cubic GaV4S8 by vdW-DF-cx -> calculated band gap 0.00 eV [observed: band gap = 0.26 eV (cubic lacunar spinel, single crystal, 300 K, infrared reflectivity)]
palmierite-type Sr3(PO4)2 by BEEF-vdW -> bulk modulus B 76 GPa [observed: bulk modulus = 89.5 GPa (powder, room-temperature synchrotron XRD in multianvil press to 20 GPa)]
B1 CaTe, structure from r2SCAN with the rVV10 vdW correction by r2SCANh -> calculated band gap 2.43 eV [observed: optical gap = 4.1 eV]
Bi2O2Se (I4/mmm) by r2SCAN0 -> formation energy from the elements -0.96 eV per atom [observed: formation enthalpy = -438 kJ/mol (give or take 0.035, at 298 K, from decomposition pressures)]
D024 HfPd3 (P63/mmc) by B3LYP -> formation energy from the elements -0.98 eV per atom [observed: formation enthalpy = -354 kJ/mol (powder, direct synthesis calorimetry)]
xenotime TmPO4 by B3LYP -> polycrystalline shear modulus G 72.5 GPa, effective isotropic Young modulus Y 187 GPa, isotropic Poisson's ratio 0.292, elastic constant C11 275 GPa, elastic constant C12 29.2 GPa, elastic constant C13 101 GPa [observed: Young's modulus = 162 GPa (polycrystal, 98% dense), Poisson's ratio = 0.303 (polycrystal, 98% dense)]
ScPd (Pm-3m) by BEEF-vdW, with its ensemble's spread -> formation energy from the elements -0.88 eV per atom [observed: formation enthalpy = -178 kJ/mol (give or take 0.023, by direct synthesis calorimetry)]
zinc-blende CdTe (F-43m) by r2SCANh -> νTO(Γ) 137 cm^-1 [observed: zone-centre TO phonon = 140 cm⁻¹ (single crystal, 293 K, polished on pitch, infrared reflectivity)]